{"compound": "cubic Lu1 Mg1 Rh1 Sn1", "space_group": "F4̄3m", "method": "PBE", "ρ_calc [g/cm3]": 9.13, "decomposition energy (negative if stable) [meV/atom]": 141, "atomization energy per atom [eV atom⁻¹]": 4.15}
{"compound": "NaInF4", "space_group": "P2/c", "method": "HSE06", "net magnetic moment μ [Bohr magnetons per atom]": 0.00}
{"compound": "BaCrSe3", "space_group": "P-1", "method": "r2SCAN+rVV10", "calculated min. direct gap [eV]": 1.00}
{"compound": "YOs4B4", "space_group": "P42/n", "method": "r2SCAN", "calculated bandgap energy [eV]": 0.00}
{"compound": "La2Mn2I", "space_group": "P4/mbm", "method": "PBE", "ρ_calc [g/cm3]": 6.53, "decomposition energy (negative if stable) [meV/atom]": 490, "atomization energy per atom [eV atom⁻¹]": 3.46, "electronic density of states at the Fermi level N(E_F) [per eV per atom]": 1.17}
{"compound": "YbMgSi", "space_group": "Pnma", "method": "r2SCAN", "cell volume per atom [A^3/atom]": 21.8}
{"compound": "EuMg", "space_group": "Cmcm", "method": "PBE", "largest local moment [μ_B]": 7.02, "magnetic polarization J [T]": 0.00, "magnitude of the spin polarisation of the Fermi-level density of states [%]": 0.0, "lowest energy among non-FM spin configurations, referenced to FM [meV per magnetic atom]": -8}
{"compound": "TiNI", "space_group": "P3m1", "method": "r2SCAN+rVV10", "cell volume per atom [A^3/atom]": 19.3, "measured": "TiNI (Pmmn): volume 20.68 Å³/atom (diffraction)"}
{"compound": "monoclinic Cr3 Mo1 O8", "space_group": "P2", "method": "r2SCAN+U", "net magnetic moment μ [Bohr magnetons per atom]": 0.67}
{"compound": "hexagonal Ca3 Ir3 La2 O12", "space_group": "P6̄2m", "method": "PBE", "calculated bandgap energy [eV]": 0.00}
{"compound": "quaternary Heusler CrFeCoGa", "space_group": "F4̄3m", "method": "r2SCAN", "net magnetic moment μ [Bohr magnetons per atom]": 0.50, "measured": "saturation moment per atom 0.5175 μB (cubic quaternary Heusler, LiMgPdSn type, 8 K, magnetisation isotherm)"}
{"compound": "orthorhombic Rh1 Sb1 Se1", "space_group": "Pca2₁", "method": "HSE06", "calculated bandgap energy [eV]": 1.17}